When Ca2CmNbO6 (space group Pc) is calculated with hybrid DFT (HSE06), the calculated E<sub>g</sub> is 4.93 eV. When K<sub>3</sub>GaF<sub>6</sub> (space group P2<sub>1</sub>/c, No. 14) is calculated with hybrid DFT (HSE06), the calculated E<sub>g</sub> is 8.50 eV. We ran hybrid DFT (HSE06) on C<sub>2</sub>H<sub>3</sub>KN<sub>4</sub>O<sub>4</sub> (space group P2<sub>1</sub>/c, No. 14) and found that its calculated E<sub>g</sub> is 3.30 eV. We ran hybrid DFT (HSE06) on KPu<sub>4</sub>Cl<sub>12</sub> (space group Im-3, No. 204) and found that its calculated E<sub>g</sub> is 0.00 eV. We ran hybrid DFT (HSE06) on NaSrAuSe<sub>2</sub> (space group P2/c, No. 13) and found that its calculated E<sub>g</sub> is 2.97 eV. In experiments on Ag2CdSiS4 (Pmn21), the band gap is 2.56 eV (powder, diffuse reflectance). When Ag<sub>2</sub>CdSiS<sub>4</sub> (space group Pmn2<sub>1</sub>, No. 31) is calculated with GW (G₀W₀@r2SCAN), the calculated E<sub>g</sub> is 2.38 eV. When CrFe<sub>3</sub>Al<sub>2</sub> (space group Cmmm, No. 65) is calculated with hybrid DFT (HSE06), the calculated E<sub>g</sub> is 0.00 eV. We ran hybrid DFT (HSE06) on NaLuTe2 (space group R-3m) and found that its calculated E<sub>g</sub> is 1.88 eV. We ran hybrid DFT (HSE06) on C<sub>6</sub>H<sub>4</sub>BrHgNO<sub>2</sub> (space group C2/c, No. 15) and found that its calculated E<sub>g</sub> is 4.07 eV. When Sc<sub>3</sub>Se<sub>2</sub> (space group Pnma, No. 62) is calculated with hybrid DFT (HSE06), the calculated E<sub>g</sub> is 0.00 eV. When NiRh<sub>2</sub>Te<sub>4</sub> (space group C2/m, No. 12) is calculated with hybrid DFT (HSE06), the calculated E<sub>g</sub> is 0.00 eV. When Ag3Co(CN)6 (space group P-31m) is calculated with GW (G₀W₀@r2SCAN), the calculated E<sub>g</sub> is 5.47 eV.